Computed values

According to rev-vdW-DF2, GaTeI (010) in No. 31 has an ionization energy of 5.88 eV. At the rev-vdW-DF2 level, YOBr in No. 129 shows a density of 4.99 g/cm³ and an energy above competing phases of -96 meV/atom. At the PBEsol level, Y3Si5 on Si, 1/3 Ga in plane 1, doped to 2.5 × 10²⁰ cm⁻³ shows a work of separation of 2.95 J/m². According to PBEsol, cation-first Mg$_2$Cd$_2$Se$_3$Te/In$_2$PAs at +0.5% strain with P–Zn pairs has a size of the barrier's strain of 1.81 %. At the r2SCAN level, Dy5Pd2Pt in Cmcm shows a volume of 23.8 Å³/atom. At the HSE06 level, CsAs$_4$O$_6$Cl in No. 191 shows a calculated least direct gap of 4.70 eV. According to r2SCAN, ZrCoSn in No. 189 has a density of 8.44 g/cm³, an energy above competing phases of 20 meV/atom, a cohesive energy of 5.00 eV/atom and a states at Fermi level of 0.22 per eV per atom. According to r2SCAN, TiTaC$_2$ in No. 166 has a density of 9.86 g/cm³, an energy above competing phases of 10 meV/atom, a cohesive energy of 7.86 eV/atom and a states at Fermi level of 0.28 per eV per atom. According to r2SCAN, LaPaIr$_2$ in No. 59 has a volume of 22.8 Å³/atom. According to VASP (PBEsol with hybrid band edges), 10^19.3 cm⁻³ Be-doped AlSb from growth at 900 °C and anion share 1 has a log10 of the holes per cm³ of 19.28, a log10 of the solubility per cm³ of 19.62 and a supersaturation of -0.152 eV. At the r²SCAN+rVV10 level, Ca11Te9Cl4 in R-3m shows a calculated band gap of 2.16 eV. At the r2SCAN level, La$_4$NiN (001) in No. 12 (spin polarisation off) shows a surface energy of 0.71 J/m2. As measured, WO3 (monoclinic, P21/c) has a band gap of 2.8 eV. At the HSE06 level, α-WO$_3$ in No. 130 shows a calculated band gap of 2.37 eV. According to r2SCAN, EuThF$_6$ in No. 187 (remark: the magnetic order is undecided) has a net magnetic moment of 0.85 μB/atom. Measurements on Th7Ni3 (P63mc) find a volume of 26.23 Å³/atom (diffraction). According to PBE, Th$_7$Ni$_3$ in No. 186 has a volume of 26.1 Å³/atom. At the HSE06 level, NaBaSb in No. 62 shows a calculated least direct gap of 1.38 eV.